| Formula | Space group | Case | Functional | Remark | Result | expt. |
|---|---|---|---|---|---|---|
| Hf2V3Co | R-3m | -2% uniaxial strain along [11-20] | r2SCAN meta-GGA | - | calculated E_gap 0.0 eV | - |
| GaAl₃N₃As | R3m, No. 160 | - | GGA-PBEsol | - | DOS near EF (about ±0.2 eV) 0.167 states/eV per atom | - |
| As₂O₂S | C2/c, No. 15 | - | GGA-PBEsol | without LO-TO splitting | highest optical phonon frequency at Γ 649 cm-1 | - |
| wurtsalt ZnZrN₂ | P3m1, No. 156 | - | RPA@r2SCAN | - | formation energy from the elements -1.0 eV/atom | - |
| Pd₃TeSe₅ | R3, No. 146 | - | r2SCAN+D3(BJ) | - | lowest ω_opt(Γ) (< 0 if imaginary) 97.98 cm-1 | - |
| BiSI | C2/m | - | MACE-MPA-0+D3(BJ) (machine-learned potential) | without LO-TO splitting | highest optical phonon frequency at Γ 276 cm-1 | BiSI (orthorhombic paraelectric, Pnma): highest zone-centre phonon 285 cm⁻¹ (film, Raman) |
| V-Au compound VAu | P4/nmm, No. 129 | on the lattice of TiAu | r2SCAN+SOC | - | DOS near EF (about ±0.2 eV) 0.714 states/eV per atom; maximum site-projected spin moment 0.953 μ_B; maximum on-site orbital magnetic moment (absolute value) 0.002 μ_B | - |
| NTe₂O | P-1, No. 2 | - | PBEsol+D3 | doubtful: it includes the strain energy of another functional's geometry | formation energy from the elements 0.0 eV/atom | - |